With r²SCAN+rVV10, we obtain for BiInWSe₅ (Pca2₁, #29) (remark: the magnetic order is undecided) a maximum magnetic moment on an individual atom of 1.41 μ_B, a saturation magnetic polarisation Js of 0.11 T, a Fermi-level spin polarization magnitude of 97 % and a FM stabilisation energy against the most favourable competing order of 0.0 meV per magnetic atom.
Calculations on BiSc₂F₃ (I4mm, #107) with r²SCAN+rVV10 yield a density of 4.98 g/cm3, an energy above the convex hull of competing phases of 39 meV atom⁻¹, an energy of cohesion of 5.37 eV atom⁻¹ and a DOS at the Fermi level of 0.07 per eV per atom.
Calculations on Cs₂LiYF₆ (Fm-3m, #225) with DFT (r2SCAN) yield a shear modulus of 11 GPa and a tensile modulus of 31 GPa.
Calculations on CoInTeO₅ (P2₁/c, #14) with r²SCAN+U+rVV10 yield a magnetic moment per atom of 0.00 μB/atom.
Calculations on SrCO₃ (P6₃/m, #176) with DD-RSH-CAM with spin-orbit coupling yield a calculated energy band gap of 8.79 eV.
With DFT (r2SCAN), we obtain for Sc₄MgSi₂ (C2/m, #12) (remark: the magnetic order is undecided) a maximum magnetic moment on an individual atom of 0.05 μ_B, a saturation magnetic polarisation Js of 0.03 T, a Fermi-level spin polarization magnitude of 6 % and a FM stabilisation energy against the most favourable competing order of 1 meV per magnetic atom.
With DFT (r2SCAN), we obtain for Li₂Ti₂VN₅ (C2/c, #15) a calculated smallest valence-to-conduction band separation at the same k-point of 1.16 eV.
Calculations on Li₃MgTi₆V₂N₁₂ (P-1, #2) with DFT (r2SCAN) yield a calculated energy band gap of 0.00 eV.
When KYS2 (R-3m) is measured, the volume is 25.54 Å³/atom (293 K, diffraction). Calculations on KYS₂ (I4₁/amd, #141) with DFT (r2SCAN) yield a mean atomic volume of 25.2 Å^3/atom.
With DFT (r2SCAN), we obtain for Mn₉Ga₄Al₃ (P4/mmm, #123) a density of 6.35 g/cm3, an energy above the convex hull of competing phases of 17 meV atom⁻¹, an energy of cohesion of 3.44 eV atom⁻¹ and a DOS at the Fermi level of 0.48 per eV per atom.
Calculations on HfNb₃Fe₄Al₁₆ (P4/mmm, #123) with DFT (r2SCAN) yield a density of 5.16 g/cm3, an energy of cohesion of 4.60 eV atom⁻¹ and a DOS at the Fermi level of 0.338 per eV per atom.
With DFT (r2SCAN), we obtain for ScNbV₄In₂ (P4/mmm, #123) a mean atomic volume of 17.9 Å^3/atom.
With r²SCAN+U, we obtain for Cu₃FeGaRh₃O₉ (P3m1, #156) a formation energy from the elements of -1.17 eV atom⁻¹.
With DFT (r2SCAN), we obtain for K4CuSb3 (P21) a formation energy from the elements of -0.47 eV atom⁻¹.
Calculations on FeAlRh2O6 (P-6m2) with r²SCAN+U yield an energy gain ΔE of the spin-spiral (SS) state vs. the lowest collinear state of 19.6 meV per magnetic atom, a spin-spiral rotation angle per unit length of 754 ° per nm, a spin-spiral period length 2π/q of 5 Å and a deviation from collinearity of the nearest mutually rotated spins in the spin spiral of 60 °.
Calculations on CuMn₄SbTe₃ (Cm, #8) with hybrid DFT (HSE06) yield a calculated smallest valence-to-conduction band separation at the same k-point of 1.44 eV and a calculated Eg (with SOC) of 1.33 eV.
Calculations on BaCl₂ (R-3m, #166) (temperature: 300) with PET-OMAD, anharmonic (SCPH), on a structure that the potential relaxed and DFT didn't yield a minimum static SCPH frequency in the supercell at 300 K with a machine-learning interatomic potential of -12 1/cm, a static frequency of the softest cell-doubling mode at 300 K (SCPH, machine-learned potential) of -12 1/cm, a static frequency of the lowest-lying zone-centre optic mode, provided it is polar, at 300 K by SCPH with a machine-learning interatomic potential of 33 1/cm, a SCPH anharmonicity parameter σ at T = 300 K with quantum nuclear motion, using a machine-learning interatomic potential of 0.72 and an anharmonicity measure σ^A at 300 K without zero-point motion (SCPH, machine-learned potential) of 0.72.
Calculations on AgVNO₅ (C2, #5) (spin-restricted) with r²SCAN+U+rVV10 yield a density of 4.27 g/cm3.
Calculations on Be4SnS4 (Pm) (no spin) with r²SCAN+rVV10 yield a density of 3.23 g/cm3, an energy of cohesion of 4.43 eV atom⁻¹ and a DOS at the Fermi level of 0.119 per eV per atom.
Calculations on GaHfSbO₆ (Pca2₁, #29) with r²SCAN+rVV10 yield a formation energy from the elements of -2.52 eV atom⁻¹.
With r²SCAN+U, we obtain for CdInMoO4 (Imma) a shear modulus of 41 GPa and a tensile modulus of 114 GPa.
With DFT (r2SCAN), we obtain for La₃RuPb (P6₃/mmc, #194) a shear modulus of 24 GPa and a tensile modulus of 62 GPa.
Calculations on SiBr (P-3m1) with DFT (r2SCAN) yield a density of 3.20 g/cm3, an energy above the convex hull of competing phases of 78 meV atom⁻¹ and an energy of cohesion of 3.50 eV atom⁻¹.
With r²SCAN+rVV10, we obtain for FeTa₂Te₆ (C2/m, #12) (spin-restricted) a density of 8.27 g/cm3, an energy of cohesion of 4.28 eV atom⁻¹ and a DOS at the Fermi level of 0.374 per eV per atom.